Simulation summary

In2CO (11-20) [P3m1, no. 156], film 3.7 angstroms in thickness / GGA-PBEsol (remark: doubtful: it includes the strain energy of another functional's geometry) / surface energy per unit area: 0.9 J/m2
Ge3As4 [P31c, no. 159], S(As) (site 2 of 4), 1-in-16 replacement / GGA-PBEsol / substitution energy: -0.1 eV
HfSiO4 [I41/amd] / GGA-PBE / G_Hill: 106.4 GPa / modulus of elasticity (Hill average): 274.5 GPa / stiffness matrix element C11: 406.8 GPa / stiffness matrix element C12: 64.02 GPa / stiffness matrix element C13: 144.9 GPa / stiffness matrix element C33: 464.8 GPa [lab value: Young's modulus = 297 GPa (powder, nanoindentation)]
ordered In0.6Al0.4P [Cm, no. 8], neutral V(Al) (site 1 of 2), calculated in a cell of 30 atoms / GGA-PBE / mean radial displacement of the defect's first coordination shell (positive outward): 0.015 Å / maximum change in position of a host atom: 0.348 Å